| Formula | Symmetry | Case | Theory | Remark | Result | lab value |
|---|---|---|---|---|---|---|
| FeMoAl | P-3m1 | - | MACE-MPA-0 (machine-learned potential) | not the ground state | volume per atom 13.3 Å3/atom | - |
| ScZn3InO6 | R3m | 8 GPa | r2SCAN | - | lowest zone-center optical phonon frequency (negative if imaginary) 52.43 1/cm; mean high-frequency relative permittivity 4.117; direction-averaged n(0) 2.029 | - |
| MgBeH2F2 | C2 | - | PBEsol | - | mean high-frequency relative permittivity 1.958; direction-averaged n(0) 1.399 | - |
| Hf2SSe2Te | P3m1 | - | LDA | - | DOS within ~0.2 eV of EF 0.218 states/eV per atom | - |
| VPd5 | Cmmm | - | WC | - | net spin moment 0.14 μB per atom | - |
| W2CoCu | Pmm2 | - | AM05 | - | DOS within ~0.2 eV of EF 0.791 states/eV per atom; mean carrier speed at the Fermi energy 3.278 10⁵ m/s | - |
| AlGeO3 | P-31m | - | PET-MAD-S 1.6 (machine-learned potential) | - | C44 41.62 GPa; νH 0.277; polycrystalline P-wave velocity 7.379 km s⁻¹; vt (polycrystal) 4.101 km s⁻¹; Debye temperature ΘD from the average sound velocity 599.1 K | - |
| Ca2AuN | R-3m | at the lattice parameters of Ba2AuN | CAM-B3LYP | - | computed minimum direct band gap 3.952 eV | - |
| CaFeO3 | Pm-3m | at the lattice parameters of BaFeO3 | r2SCAN | - | net spin moment 0.80 μB per atom | - |
| AsPS3 | Pc | - | r²SCAN+D3(BJ) | - | E_form -0.25 eV/atom | - |
| ZrTaFe2 | P4/mmm | - | PBEsol | without LO-TO splitting | highest phonon wavenumber at q = 0 (without LO–TO splitting) 235 1/cm | - |
| ZnSiAs2 | R3m | - | PBEsol | without LO-TO splitting | highest phonon wavenumber at q = 0 (without LO–TO splitting) 426 1/cm | - |
| La4Pt4SbAs3 | Imm2 | - | LDA | - | DOS within ~0.4 eV of EF 0.414 states/eV per atom | - |
| Sn3PtS4Se2Te2 | Cm | - | r²SCAN+D3(BJ) | - | harmonic mean of the directional hole effective masses 0.497 m_e; highest Gamma-point phonon wavenumber of the calculated cell 301.0 1/cm; ΔE_mix vs. Pm Pt2S2SeTe and Pm Sn2S2SeTe -21.64 meV per atom | - |
| PbGe3Sn2S2Se4 | Amm2 | - | r2SCAN | - | E_form -0.30 eV/atom | - |
| HP-Bi2O3 | P31c | +0.8% biaxial strain in the (10-10) plane | r2SCAN | without LO-TO splitting | highest phonon wavenumber at q = 0 (without LO–TO splitting) 568 1/cm | - |
| Cu3Rh2Pt | P3m1 | - | r2SCAN | - | volume per atom 13.1 Å3/atom | - |
| Ti2Al | P63/mmc | - | r2SCAN | without LO-TO splitting | highest phonon wavenumber at q = 0 (without LO–TO splitting) 364 1/cm | - |
| Cu2In | Cmcm | +1% equibiaxial strain in (001) | r2SCAN | - | lowest zone-center optical phonon frequency (negative if imaginary) 71.77 1/cm | - |
| ZnSiO3 | R3c | - | TASK | - | computed minimum direct band gap 5.736 eV | - |
| CaLa2Mg | P4mm | at the lattice parameters of CaLa2Zn | HSE06 | - | computed band gap 0.00 eV | - |
| Cs2AgInCl6 double perovskite | Fm-3m | - | PBEsol | without LO-TO splitting | highest phonon wavenumber at q = 0 (without LO–TO splitting) 276 1/cm | highest zone-centre phonon 298 cm⁻¹ (powder, Raman spectroscopy) |
| CaRh2GaSi | I4mm | 15 GPa | PBEsol | - | lowest zone-center optical phonon frequency (negative if imaginary) 167.3 1/cm | - |
| ZnCd2Al2Se6 | P1 | - | HISS | - | computed band gap 2.92 eV | - |